DFT results

1. Sr2CaTeO6 (C2/m): PBEsol volume 14 Å³/atom [experiment: Sr2CaTeO6 (P21/c): volume 13.91 Å³/atom (diffraction)]
2. TiSi4C5 (I-4m2): GFN1-xTB (tight binding) volume 11 Å³/atom
3. Fe2OF3 (Amm2): PBE (remark: doubtful: the cells may be in different spin or electronic states, so their differences needn't come from the stated change) volume 12 Å³/atom
4. HfSiC2 (P63mc), +1.5% biaxial strain in the (10-10) plane: SevenNet-0 (machine-learned potential) volume 13 Å³/atom
5. TiNbN2 (P2/m): LDA volume 10 Å³/atom
6. ZnSiO3 (Imm2), +1.2% uniaxial strain along [100]: rigid-ion Morse (force field) volume 9 Å³/atom [experiment: unstrained ZnSiO3 (C2/c): volume 11.05 Å³/atom (diffraction)]
7. ScInO3 (R3c), -3% biaxial strain in the (0001) plane: PBE volume 12 Å³/atom
8. Pb2AlTaO6 (P4/mmm), -0.5% biaxial strain in the (001) plane: r²SCAN volume 12 Å³/atom
9. PbSnSeTe (P4/mmm), -1% biaxial strain parallel to (001): revTPSS volume 30 Å³/atom
10. Sr2TiNbO6 (P4/mmm), uniaxially strained by +1.6% along [110]: PBEsol volume 13 Å³/atom
11. β1-Ni3Si: PBE volume 11 Å³/atom
12. HP3-SiS2, -0.8% biaxial strain parallel to (001): r²SCAN volume 22 Å³/atom [experiment: unstrained SiS2 (I-42d): volume 21.34 Å³/atom (diffraction)]
13. Cu3Se2 (Cmm2), -2.4% biaxial strain parallel to (001): PBE (remark: doubtful: it relaxed to a cell whose proportions differ from the given one's by over 8%) volume 18 Å³/atom [experiment: unstrained Cu3Se2 (P-421m): volume 17.56 Å³/atom (diffraction)]
14. Pt3Cd3Sn2 (Pm), uniaxially strained by +1% along [001]: PBE volume 21 Å³/atom
15. CuIn (Imma): MACE-MPA-0 (machine-learned potential) volume 18 Å³/atom
16. ordered BaI0.25Cl1.75 (Pm): LDA volume 28 Å³/atom
17. YNbCS (R3m), at p = 6 GPa: PET-MAD-S 1.6 (machine-learned potential) volume 15 Å³/atom
18. Ba2ZrTiO6 (P4/mmm), -2% uniaxial strain along [110]: PBEsol volume 13 Å³/atom
19. InVP2Br2 (P-6m2): vdW-DF-cx volume 23 Å³/atom
20. RhCu (R-3m), at 12 GPa: r²SCAN volume 12 Å³/atom
21. GeSiC2 (R3m): BLYP volume 12 Å³/atom
22. BiCrO3 (P4mm), at p = 6 GPa: PBEsol volume 11 Å³/atom [experiment: BiCrO3 (C2/c) at ambient pressure: volume 11.79 Å³/atom (130 K, diffraction)]
23. YIn5N6 (C2/m): PET-OMat-S (machine-learned potential) volume 13 Å³/atom
24. LaAu2Si2 (I4/mmm), -1.5% biaxial strain parallel to (001): PET-MAD-S 1.6 (machine-learned potential) volume 19 Å³/atom [experiment: unstrained LaAu2Si2 (I4/mmm): volume 19.15 Å³/atom (diffraction)]
25. W2MoO9 (Cmmm), at p = 5 GPa: MACE-MPA-0 (machine-learned potential) volume 15 Å³/atom
26. rutile MgF2 (P4_2/mnm), at p = 7.5 GPa: MACE-MPA-0 (machine-learned potential) volume 11 Å³/atom [experiment: MgF2 (P42/mnm) at ambient pressure: volume 10.73 Å³/atom (diffraction)]
27. ZrSi6C7 (R3m): r²SCAN+rVV10 volume 11 Å³/atom
28. simple cubic Si: PBEsol volume 16 Å³/atom [experiment: Si (Fd-3m): volume 20.02 Å³/atom (298 K, diffraction)]
29. Na3WN3 (Cc), +0.5% biaxial strain parallel to (010): MACE-MPA-0 (machine-learned potential) volume 16 Å³/atom [experiment: unstrained Na3WN3 (Cc): volume 15.37 Å³/atom (293 K, diffraction)]
30. AsCl3 (R-3), at p = 1 GPa: rev-vdW-DF2 volume 26 Å³/atom
31. La2YAl3O9 (Cmmm), +2.4% biaxial strain parallel to (001): PBEsol volume 11 Å³/atom
32. ordered Sn0.125Si0.375Ge0.5 (Amm2), -2% biaxial strain parallel to (010): LDA volume 22 Å³/atom